Simulation summary

Calculations on MoSTe (#160) (under uniaxial strain of +2% in the [1-100] direction) with r2SCAN+D3(BJ) (remark: without LO-TO splitting) yield a highest Γ-point phonon frequency of 416 cm-1. Calculations on MnFe2Ni9 intermetallic (#65) with MEAM (force field) (remark: without LO-TO splitting) yield a highest Γ-point phonon frequency of 306 cm-1. With PBEsol, we obtain for hexagonal nickel sulphide (+2% (0001) biaxial strain) (remark: without LO-TO splitting) a highest Γ-point phonon frequency of 283 cm-1. In the lab, unstrained NiS (R3m) shows a highest zone-centre phonon of 370 cm⁻¹ (Raman). With SevenNet-l3i5 (machine-learned potential), we obtain for Li2TaPO6 (#83) (remark: without LO-TO splitting) a highest Γ-point phonon frequency of 919 cm-1. Calculations on zinc-blende BP (F-43m) (+3% uniaxial strain along [111]) with r2SCAN (remark: without LO-TO splitting) yield a highest Γ-point phonon frequency of 811 cm-1. Measurements on unstrained BP (zinc blende, F-43m) find a highest zone-centre phonon of 794 cm⁻¹ (300 K, Raman scattering). Calculations on ZnGeN2 (zinc germanium dinitride) (#160) with PET-MAD-S 1.6+D3(BJ) (machine-learned potential) (remark: without LO-TO splitting) yield a highest Γ-point phonon frequency of 809 cm-1. In the lab, ZnGeN2 (Pna21) shows a highest zone-centre phonon of 785.9 cm⁻¹ (single crystal, polarized micro-Raman). Calculations on TiO2 (titanium(IV) oxide) (#180) (+3% shear deformation between [1-100] and [11-20]) with PBEsol (remark: without LO-TO splitting) yield a highest Γ-point phonon frequency of 979 cm-1. Measurements on unstrained TiO2 (rutile, P42/mnm) find a highest zone-centre phonon of 826 cm⁻¹ (B2g, highest Raman-active mode). With PBE, we obtain for the potassium copper hydride KCuH3 (#221) (remark: without LO-TO splitting) a highest Γ-point phonon frequency of 979 cm-1. With MACE-MPA-0 (machine-learned potential), we obtain for the calcium osmium selenide CaOsSe3 (#140) (remark: without LO-TO splitting) a highest Γ-point phonon frequency of 235 cm-1. Calculations on Pt4Pd intermetallic (#166) with PET-MAD-S 1.6 (machine-learned potential) (remark: without LO-TO splitting) yield a highest Γ-point phonon frequency of 191 cm-1. Calculations on Mg2PBr (#156) ((0001) in-plane biaxial strain of -3.6%, no out-of-plane cell relaxation) with SevenNet-l3i5 (machine-learned potential) (remark: without LO-TO splitting) yield a highest Γ-point phonon frequency of 333 cm-1. Calculations on Al2PAs (#156) with PBE (remark: without LO-TO splitting) yield a highest Γ-point phonon frequency of 404 cm-1.